Compound & Symmetry & System & experiment & Functional & Remark & Result \\
\hline
InRhSc$_{4}$ & P4/mmm & - & - & MACE-MPA-0 (machine-learned potential) & - & polycrystalline shear modulus in the Voigt-Reuss-Hill approximation 29.17 GPa; Young's modulus E in the Hill approximation 76.49 GPa; c$_{11}$ 108.5 GPa; c$_{12}$ 38.51 GPa; c$_{13}$ 57.53 GPa; c$_{33}$ 83.29 GPa \\
CuCrSe2 & R3m & at 10 GPa & - & DFT (LDA) & - & theoretical energy gap 0.0 eV \\
Sr$_{3}$SSe$_{2}$ & Immm & - & - & SCAN+rVV10 & - & mean atomic volume 29 Å3/atom \\
Pb2ZnO2I2 & C2/m & - & - & DFT (LDA) & - & theoretical energy gap 2.0 eV \\
Cu$_{2}$AgPd$_{3}$ & P-3m1 & strained +2.4% in shear between [11-20] and [0001] & - & PET-OMat-S (machine-learned potential) & without LO-TO splitting & maximum zone-center phonon frequency (no LO-TO splitting) 234 cm-1 \\
SiO2 & Ama2 & - & SiO2 (P3221): volume = 12.54 Å³/atom (diffraction) & rigid-ion Morse (force field) & doubtful & mean atomic volume 17 Å3/atom \\
Fe$_{2}$LaSrO$_{6}$ & Fm-3m & - & - & DFT (PBEsol) & - & mean atomic volume 11 Å3/atom \\
Hf$_{3}$Sb & Pm-3n & - & - & DFT (r2SCAN) & - & lowest q = 0 optical phonon frequency ν$_{opt}$ (minus sign if imaginary) 77.76 cm-1 \\
AgSr$_{2}$Ba$_{2}$ & P4/mmm & - & - & PET-OMat-S (machine-learned potential) & - & bulk modulus B 14 GPa \\
Zn$_{2}$AgZr & Fm-3m & - & - & optB88-vdW & - & mean atomic volume 17 Å3/atom \\
In$_{3}$NSb$_{2}$ & P3m1 & - & - & r²SCAN+SOC & - & ΔH$_{f}$ 0.2 eV/atom \\
CdSb$_{2}$PbO$_{6}$ & R3 & - & - & DSH & - & theoretical energy gap 3.2 eV \\